Calculated properties

Task: estimate the DFT-r2SCAN result for Sc2SnO2 [I4/mmm].
Answer: shear modulus 32 GPa and Young's modulus 84 GPa

Q: What does r2SCAN+rVV10 give for C1 O4 Ti1 [R3̄m]?
A: The volume is 13.3 Å³/atom.

Q: What does DFT-r2SCAN give for Mn2C [Pbcn]?
A: The shear modulus is 93 GPa and the Young's modulus is 233 GPa.

Q: What does r2SCAN+U give for CoPtGa₂O₆ (cobalt platinum gallium oxide) [R3̄m]?
A: The volume is 11.4 Å³/atom.

Task: estimate the r2SCAN+rVV10 result for C1 Cu3 La1 O5 [C2/m].
Answer: formation energy -1.63 eV/atom

Q: What does DFT-r2SCAN give for Zn₂BeO₃ (zinc beryllium oxide) [P2₁/c]?
A: The theoretical least direct gap is 2.69 eV.

Task: estimate the DFT-r2SCAN result for FeAlB4 [P6/mmm].
Answer: volume 8.2 Å³/atom

Task: estimate the r2SCAN+U result for Ni₂InGaO₅ (nickel indium gallium oxide) [P6₃/mmc].
Answer: largest atomic moment 1.65 μB, magnetisation 0.00 T and lead of parallel spins over the best other order -11 meV per magnetic atom

Task: estimate the DFT-r2SCAN result for Zn₃Mo₂N₄ (zinc molybdenum nitride) [P3̄m1].
Answer: theoretical least direct gap 0.94 eV

Task: estimate the DFT-r2SCAN result for Nb₃B (niobium boride) [Cmcm].
Answer: bulk modulus 197 GPa

Q: What does r2SCAN+D4 give for 1T-vanadium(IV) selenide (remark: the magnetic order is undecided)?
A: The largest atomic moment is 1.24 μB, the magnetisation is 0.20 T, the size of the spin polarisation at Fermi level is 82 % and the lead of parallel spins over the best other order is 3 meV per magnetic atom.

Task: estimate the r2SCAN+U+rVV10 result for Al2 Cs1 Na2 O46 Si14 V8 Y1 [P1] (remark: the magnetic order is undecided).
Answer: largest atomic moment 1.56 μB, magnetisation 0.04 T and lead of parallel spins over the best other order -8 meV per magnetic atom

Task: estimate the r2SCAN+rVV10 result for the Zr-Zn-Bi compound ZrZnBi₂ [C2/m].
Answer: formation energy -0.23 eV/atom

Q: What does DFT-r2SCAN give for the Mn-Cu compound MnCu₂ [Pbcm]?
A: The magnetic moment is 0.00 μB/atom.

Q: What does DFT-r2SCAN give for the Fe-Co-Pt compound Fe₆CoPt [Pm3̄]?
A: The density is 9.83 g/cm³, the energy above competing phases is 75 meV/atom, the cohesive energy is 4.90 eV/atom and the states at Fermi level is 0.33 per eV per atom.

Task: estimate the DFT-r2SCAN result for CZGeS [P4̄2m].
Answer: shear modulus 37 GPa and Young's modulus 97 GPa

Q: What does r2SCAN+rVV10 give for La₃NbS₅ (lanthanum niobium sulfide) [Amm2]?
A: The density is 5.42 g/cm³, the energy above competing phases is 53 meV/atom, the cohesive energy is 6.08 eV/atom and the states at Fermi level is 0.21 per eV per atom.

Task: estimate the DFT-r2SCAN result for the Sr-Mg-Fe compound SrMgFe₂ [I4/mmm].
Answer: density 3.73 g/cm³, energy above competing phases 182 meV/atom, cohesive energy 3.07 eV/atom and states at Fermi level 0.49 per eV per atom

Q: What does DFT-r2SCAN give for K5HfO3N [P21/c]?
A: The largest atomic moment is 0.18 μB, the magnetisation is 0.00 T, the size of the spin polarisation at Fermi level is 0.00 % and the lead of parallel spins over the best other order is -8 meV per magnetic atom.

Task: estimate the DFT-r2SCAN result for MoGaB [Cmmm].
Answer: volume 13.2 Å³/atom

Q: What does DFT-r2SCAN give for SrNbVO6 [Pna21]?
A: The density is 4.37 g/cm³, the energy above competing phases is 0 meV/atom and the cohesive energy is 6.31 eV/atom.

Task: estimate the r2SCAN+rVV10 result for ZrSn₂Se₆ (zirconium tin selenide) [P3̄m1].
Answer: magnetic moment 0.00 μB/atom

Q: What does DFT-r2SCAN give for Cu₃HfO₅ (copper hafnium oxide) [C2/m]?
A: The magnetic moment is 0.00 μB/atom.

Q: What does DFT-r2SCAN give for the La-Hg compound LaHg₂ [P6/mmm]?
A: The size of the spin polarisation at Fermi level is 23 % and the lead of parallel spins over the best other order is 8 meV per magnetic atom.

Task: estimate the r2SCAN+rVV10 result for FeCoRhSbAs4 [Cmc21].
Answer: formation energy -0.25 eV/atom

Task: estimate the r2SCAN+U result for Fe₂MoO₆ (iron molybdenum oxide) [P2₁/c].
Answer: density 4.73 g/cm³ and energy above competing phases 45 meV/atom

Task: estimate the r2SCAN+rVV10 result for the (101) surface of LiZnIn3Bi4 [P-42m].
Answer: surface energy 0.45 J/m2

Q: What does r2SCAN+rVV10 give for palladium(II) selenite [P2₁/m]?
A: The volume is 15.0 Å³/atom.
In the lab, it shows a volume of 15.14 Å³/atom (193 K, diffraction).

Q: What does DFT-r2SCAN give for Hf2 N4 Si1 [Pnma]?
A: The formation energy is -1.55 eV/atom.

Task: estimate the r2SCAN+U+rVV10 result for CaMnAl₂O₆ (calcium manganese aluminum oxide) [C2/m].
Answer: formation energy -2.96 eV/atom

Q: What does r2SCAN+rVV10 give for NbVTe5 [Cmcm] (no spin)?
A: The density is 6.79 g/cm³, the cohesive energy is 3.76 eV/atom and the states at Fermi level is 0.996 per eV per atom.

Task: estimate the spin-polarised G0W0@r2SCAN (with r2SCAN+U's spin-orbit coupling added) result for Ge1 Mn1 O4 [Pmma] (start: r²SCAN).
Answer: band gap by G0W0 from r2SCAN with spin-orbit coupling 1.68 eV, splitting of the conduction edge between the spins by G0W0 from r2SCAN with spin-orbit coupling 0.40 eV and margin from the conduction edge up to the lowest empty d level by G0W0 from r2SCAN with spin-orbit coupling 0.00 eV